compound  space group  system  theory  remark  result  experiment
Sn$_{2}$Ge$_{2}$SeS$_{2}$Te  No. 6  Pm order with 67% unlike pairs  r2SCAN meta-GGA  -  calculated E$_{gap}$ 0.45 eV  -
AsPSeTe$_{2}$  No. 160  -  DFT-LDA  -  bulk modulus K 44 GPa  -
NbSe$_{2}$  No. 205  at 3 GPa  DFT (PBEsol)  -  a-axis length 6.268 Å; density 6.765 g/cm^3; ⟨d$_{NN}$⟩ 2.576 Å; mean Nb-site bond distance (CN = 6) 2.576 Å  NbSe2 (P63/mmc) at ambient pressure: density 6.3 g/cm³
WTaAl10  P312  -  DFT (PBEsol)  -  atomic volume 15.5 A^3/atom  -
InMo$_{3}$Te$_{3}$  No. 176  +1.5% biaxial strain in the (0001) plane  DFT-LDA  -  atomic volume 24.4 A^3/atom  -
ScTlSe2  R-3m  -3.6% uniaxial strain along [0001], other dimensions held  DFT (PBE)  without LO-TO splitting  maximum zone-center phonon frequency (no LO-TO splitting) 259 cm⁻¹  -
Nb$_{3}$TaCO$_{3}$  No. 160  -  DFT (PBEsol)  -  D(E) averaged from about 0.2 eV below to about 0.2 eV above E$_{F}$ 0.442 states/eV per atom  -
CsCl-type RhMg  No. 221  -  SevenNet-l3i5 (machine-learned potential)  -  atomic volume 15.3 A^3/atom  volume 14.88 Å³/atom (diffraction)
AlMo$_{6}$Si  No. 200  -  PET-MAD-S 1.6 (machine-learned potential)  -  atomic volume 14.9 A^3/atom  -
ordered Ga$_{0.5}$Al$_{0.5}$Bi  No. 156  -0.8% uniaxial strain along [0001]  DFT (PBEsol)  -  average transverse strain 0.174 %  -
ordered Ge$_{0.25}$Si$_{0.75}$O$_{2}$  No. 5  +1% biaxial strain in the (001) plane  SevenNet-l3i5 (machine-learned potential)  -  atomic volume 15.7 A^3/atom  -
ScGaAl2N4  P3m1  -  PBEsol0  -  calculated smallest valence-to-conduction band gap at the same k-point 4.960 eV  -
ordered Hf$_{0.5}$Zr$_{0.5}$  No. 187  +3% biaxial strain in the (0001) plane  PET-MAD-S 1.6 (machine-learned potential)  -  total energy per atom referenced to zero strain 24.97 meV atom⁻¹; ⟨σ$_{∥}$⟩ (tension positive) 5.540 GPa  -
ordered CoGa$_{0.5}$Al$_{0.5}$  No. 123  +3% uniaxial strain along [110]  DFT (PBE)  -  D(E) averaged from about 0.2 eV below to about 0.2 eV above E$_{F}$ 0.579 states/eV per atom; average Fermi velocity 2.355 10⁵ m/s; total energy per atom referenced to zero strain 8.018 meV atom⁻¹; uniaxial stress (+ tensile, − compressive) 7.145 GPa  -
LiBr  No. 216  -  DFT (PBEsol)  -  energy relative to the rock-salt phase 18.49 meV atom⁻¹  -
alpha-CaF$_{2}$  -  +0.5% uniaxial strain along [001]  MACE-MPA-0 (machine-learned potential)  -  total energy per atom referenced to zero strain 0.135 meV atom⁻¹; uniaxial stress (+ tensile, − compressive) 0.615 GPa  -
TiGe$_{2}$O$_{6}$  No. 21  -  DFT (PBEsol)  -  formation energy per atom -2.12 eV per atom  -
TaYO$_{4}$  No. 115  at 9 GPa  GW (G₀W₀@PBE)  -  calculated E$_{gap}$ 3.64 eV  TaYO4 (phase not stated) at ambient pressure: optical gap 5.1 eV (absorbance spectrum)
TiAl$_{2}$MnO$_{6}$  No. 146  -  DFT (PBEsol)  -  atomic volume 9.6 A^3/atom  -
CdI2-type HfSe$_{2}$  -  +1.5% shear strain between [11-20] and [0001]  DFT-LDA  doubtful: the gap is so narrow that the bands may be crossed or inverted  calculated smallest valence-to-conduction band gap at the same k-point 1.233 eV  unstrained HfSe2 (1T, P-3m1): smallest direct gap 2.02 eV (reflectivity)
SnMg$_{2}$Br$_{6}$  -  free-standing 2D crystal, +0.8% biaxial strain in its plane  r²SCAN+rVV10  -  E$_{vac}$ − E$_{VBM}$ 6.49 eV  -
AgCuK$_{4}$P$_{2}$  No. 12  +1.5% biaxial strain in the (100) plane, other dimensions held  SevenNet-l3i5 (machine-learned potential)  -  total energy per atom referenced to zero strain 1.628 meV atom⁻¹; ⟨σ$_{∥}$⟩ (tension positive) 0.594 GPa  -
Heusler MnCo$_{2}$Si  No. 225  +6.75% shear strain between [110] and [001]  DFT (PBEsol)  -  total magnetic moment per atom 1.25 μB/atom  unstrained MnCo2Si (Fm-3m): saturation moment per atom 1.235 μB (polycrystal, 4.2 K, magnetisation at 70 kOe)
hexagonal GaP  -  +1.6% biaxial strain in the (10-10) plane  SevenNet-0 (machine-learned potential)  -  atomic volume 21.2 A^3/atom  unstrained GaP (F-43m): volume 20.24 Å³/atom (diffraction)